Simulation summary

[r2SCAN+D3(BJ)] ordered KBr₀.₂₅Cl₀.₇₅ (Pm3̄m, cubic): CBM effective mass = 0.43 m0
[DFT-PBEsol] cristobalite-type BAsO₄: CBM effective mass = 0.67 m0
[optB88-vdW] SrF₂ (Fm3̄m, cubic), on the lattice of HgF2: CBM effective mass = 0.51 m0
[DFT-PBEsol] MgZn₂S₃ (P3m1, trigonal): CBM effective mass = 0.19 m0
[DFT-PBE] InScN2 (P3m1): CBM effective mass = 0.20 m0
[DFT-PBEsol] MgZnSe2 (P3m1), -1.5% biaxial strain in the (0001) plane, other dimensions held: CBM effective mass = 0.13 m0
[DFT-PBEsol] ordered In₀.₂₅Al₀.₇₅As (P4̄3m, cubic): CBM effective mass = 0.14 m0
[mBJ] ordered Ga₀.₅Al₀.₅P (P3m1, trigonal): CBM effective mass = 0.33 m0
[mBJ] zinc-blende BeTe, +1% uniaxial strain along [111]: CBM effective mass = 0.41 m0
[DFT (LDA)] Y₂InCu₃O₆ (C2/m, monoclinic): CBM effective mass = 0.76 m0
[GFN1-xTB (tight binding)] ordered CuBr₀.₇₅Cl₀.₂₅ (P4̄3m, cubic): CBM effective mass = 0.34 m0
[DFT (r2SCAN)] GaAl₂As₂Sb (I4̄m2, tetragonal) (remark: doubtful): CBM effective mass = 0.20 m0
[DFT (LDA)] rhombohedral LaOF: CBM effective mass = 1.65 m0
[DFT-PBE] alpha-AlF3 (R-3c): CBM effective mass = 0.55 m0
[PBE+D3] zinc-blende ZnTe, +2% uniaxial strain along [111]: CBM effective mass = 0.08 m0; vs experiment: unstrained ZnTe (F-43m): electron mass = 0.13 m_e
[DFT (LDA)] Li₂ZrN₂ (P3̄m1, trigonal): CBM effective mass = 0.69 m0
[DFT (LDA)] SrAlSiH (P3m1, trigonal): CBM effective mass = 0.24 m0
[LDA (VWN)] rock-salt SrTe (Fm3̄m, cubic), +1.6% biaxial strain in the (001) plane (remark: doubtful): CBM effective mass = 0.35 m0
[TPSS] GaBNP (P3m1), +3.6% biaxial strain in the (0001) plane, other dimensions held (remark: doubtful: the gap is so narrow that the bands may be inverted): CBM effective mass = 0.20 m0
[GFN1-xTB (tight binding)] cubic BAs (F4̄3m, cubic), +1.5% biaxial strain in the (001) plane: CBM effective mass = 0.37 m0
[DFT-PBEsol] sulvanite-type Cu₃VSe₄, on the lattice of Cu3NbSe4: CBM effective mass = 1.50 m0
[AM05+SOC] zinc-blende CdTe (F4̄3m, cubic), -1.5% biaxial strain in the (110) plane, other dimensions held: CBM effective mass = 0.05 m0; vs experiment: unstrained CdTe (F-43m): electron mass = 0.11 m_e (density-of-states)
[DFT (r2SCAN)] BN (F-43m): CBM effective mass = 0.37 m0
[DFT-PBEsol] rock-salt AgCl (Fm3̄m, cubic), at 6 GPa: CBM effective mass = 0.25 m0; vs experiment: AgCl (Fm-3m) at ambient pressure: electron mass = 0.43 m_e